Computed values

white tin (tin); RPBE; electronic DOS in a window of about ±0.4 eV centered on the Fermi energy 0.494 states/eV per atom
bismuth scandate (R3m); DFT (PBE); mh* (harmonic average over directions) 1.696 m₀
InBAlN₃ (P3m1); PBE0; calculated Eg^dir 2.791 eV
HfNb₃Si₄ (Pm), +1.2% uniaxial strain along [100]; DFT (PBE); electronic DOS in a window of about ±0.2 eV centered on the Fermi energy 0.529 states/eV per atom; total energy per atom referenced to zero strain 1.810 meV/atom; σ_uniaxial (tensile > 0) 3.097 GPa
yttrium oxide (P6/mmm), started as P321; DFT (PBE); formation energy per atom -3.4 eV atom⁻¹ [lab value: Y2O3 (Ia-3): formation enthalpy = -1905.3 kJ/mol (298 K)]
Mg₂ZnO₃ (Immm), -1.6% biaxial strain in the (010) plane; rigid-ion Morse (force field); V/N 9 Å³ per atom
Ga₅AlP₆ (P3m1), -0.5% uniaxial strain along [1-100]; DFT (PBE); calculated Eg 1.4 eV
GaAlAs₂ (C222), -1.5% biaxial strain in the (010) plane; PET-OMAD-S (machine-learned potential); V/N 22 Å³ per atom
calcium sulfate (F4̄3m), -1% uniaxial strain along [111]; PET-MAD-S 1.6 (machine-learned potential); V/N 25 Å³ per atom [lab value: unstrained CaSO4 (Cmcm): volume = 12.72 Å³/atom (diffraction)]
Ni₂AsI (R3m); DFT (PBE) (remark: without LO-TO splitting); highest Γ-point phonon frequency 265 cm-1
bismuth oxyselenide (I4/mmm); DFT (PBEsol); V/N 18 Å³ per atom [lab value: volume = 18.49 Å³/atom (diffraction)]
orthorhombic silicon diselenide (Ibam), +0.75% biaxial strain in the (001) plane; CHGNet 0.3.0+D3(BJ) (machine-learned potential) (remark: without LO-TO splitting); highest Γ-point phonon frequency 413 cm-1 [lab value: unstrained SiSe2 (bulk chain structure of edge-sharing tetrahedra, Ibam): highest zone-centre phonon = 515 cm⁻¹ (Raman)]
Pb3HfZr2O9 (P3m1); SevenNet-l3i5 (machine-learned potential); formation energy per atom -2.5 eV atom⁻¹
TaTiSiGe (Pmm2); DFT (PBE); D_calc 8.577 g cm⁻³; mean nearest-neighbour distance 2.602 Å; lattice parameter along the a axis 3.611 Å; unit-cell parameter b 7.575 Å; lattice parameter c 4.665 Å; Ta-site bond length averaged over the 12 nearest neighbours 2.858 Å
cubic perovskite lead metastannate; DFT-LDA; calculated Eg 1.7 eV [lab value: PbSnO3 (Fd-3m): band gap = 2.8 eV (powder, UV-vis diffuse reflectance)]
MgAg2 (C2/c); optB88-vdW; V/N 18 Å³ per atom